Benchmark for KFeB4O6F3 (P21/c)

Volume: measured: 10.12 Å³/atom (298 K, diffraction) | calculated: r²SCAN+U 10.23 Å³/atom